Computed values

| Crystal | Space group | experiment | Method | Volume [Å³ per atom] |
|---|---|---|---|---|
| PbBiO2Br | I4mm | - | HSE06+D3 | 20 |
| rhombohedral perovskite BaCeO3 | - | volume = 17.32 Å³/atom (diffraction) | r2SCAN+rVV10 | 17 |